DFT results

At the r2SCAN level, the Ti-Mn-Au compound Ti2MnAu9 in P4/mmm shows a theoretical band gap of 0.00 eV. At the SevenNet-l3i5 (machine-learned potential) level, the Ti-Co-Cu-Al compound Ti4CoCu8Al3 in P4/mmm (external pressure of 8 GPa) shows a volume per atom of 13.0 Å³ per atom. According to r2SCAN, Ag2CdGeTe4 in I-42m (uniaxially strained by -4.5% along [100], zero transverse strain) (remark: doubtful: the gap is so narrow that the bands may be crossed or inverted) has a theoretical band gap of 0.08 eV. At the vdW-DF-C09 level, BiVO3 in R3c (remark: doubtful: it includes the strain energy of another functional's geometry) shows an E_form of -1.92 eV per atom. According to vdW-DF2, TaTiW4 in C2/m has an electronic density of states near the Fermi level (within about 0.2 eV) of 0.658 states/eV per atom. According to r2SCAN, MgHgGe2P4 in I-4 has a threshold energy for strong absorption (10 per micrometer) of 2.126 eV, a 589 nm reflectivity of 39.62 %, a real refractive index (589 nm) of 4.355, an extinction coefficient at 589 nm of 0.416, a real refractive index (193 nm) of 1.608 and an extinction coefficient at 193 nm of 2.341. As measured, ZnS (R3m) has a volume of 19.85 Å³/atom (15-layer polytype, diffraction). According to r2SCAN, 15R-ZnS in R3m has a volume per atom of 19.6 Å³ per atom. At the r2SCAN level, Ag2CoSiTe4 in I-4 (remark: not the ground state) shows a volume per atom of 29.2 Å³ per atom. According to r2SCAN, the Y-V-Ni compound YVNi4 in F-43m (remark: not the ground state) has a volume per atom of 13.7 Å³ per atom. At the r²SCAN+D3(BJ) level, ZrPt2S3Se3 in P3m1 shows a volume per atom of 21.3 Å³ per atom. According to SevenNet-l3i5 (machine-learned potential), CuZnP2O7 in C2/m (remark: not the ground state) has a volume per atom of 11.4 Å³ per atom. According to HSE06, the Cr-Ni-Au compound Cr2NiAu in P4/mmm (uniaxially strained by -1.2% along [110]) (remark: doubtful) has a volume per atom of 15.3 Å³ per atom. According to r2SCAN, Mg3La2LuN3O3 in C2/m has a mean bond length between the La site and its 6 nearest neighbours of 2.564 Å. According to PBEsol, W2Mo2NbCrC6 in Cm (-3.6% (001) biaxial strain, out-of-plane dimension fixed) has an electronic density of states near the Fermi level (within about 0.4 eV) of 0.319 states/eV per atom, a total energy per atom referenced to zero strain of 81.39 meV atom⁻¹ and an avg. in-plane stress (+ = tension) of -39.14 GPa. At the LDA+U level, KUF6 (potassium uranium fluoride) in R-3 shows a net spin moment of 0.12 μ_B/atom. According to LDA, the Cr-Au-Pd compound CrAuPd6 in P4/mmm (remark: not the ground state) has a theoretical band gap of 0.00 eV.